First-principles data

Ti3TaNb4Ru8 (P4mm) | PET-OMat-S (machine-learned potential) | bulk modulus K: 216 GPa
ordered Zn0.5Mg0.5 (P4/mmm) | DFT-PBEsol | bulk modulus K: 56 GPa
CaIrO3-type sodium magnesium trifluoride, starting from the Cmcm structure | PET-MAD-S 1.6 (machine-learned potential) | bulk modulus K: 73 GPa; vs experiment: bulk modulus = 54 GPa (powder, high-pressure XRD equation of state extrapolated to zero pressure)
AlBP2 (R3m) | SevenNet-l3i5 (machine-learned potential) | bulk modulus K: 101 GPa
ordered In0.2Ga0.8As (R3m) | PET-OMat-S (machine-learned potential) | bulk modulus K: 56 GPa
L12 TiPt3 (Pm-3m) | DFT-PBEsol | bulk modulus K: 268 GPa
HfZr5C3N3 (Cm) | PET-OMAD-S (machine-learned potential) | bulk modulus K: 232 GPa
WSnO5 (Pm) | SevenNet-0 (machine-learned potential) | bulk modulus K: 105 GPa
CrCoO3 (R3c) | PET-OMat-S (machine-learned potential) (remark: not the ground state) | bulk modulus K: 193 GPa
rock-salt CrN (Fm-3m) | DFT-PBEsol (remark: not the ground state) | bulk modulus K: 211 GPa; vs experiment: bulk modulus = 257 GPa (powder, 300 K, synchrotron X-ray diffraction in a large-volume press)
Zr2Ta3C2N3 (I4mm) | MACE-MPA-0 (machine-learned potential) | bulk modulus K: 311 GPa
CuCo (P-6m2) | EAM (force field) | bulk modulus K: 141 GPa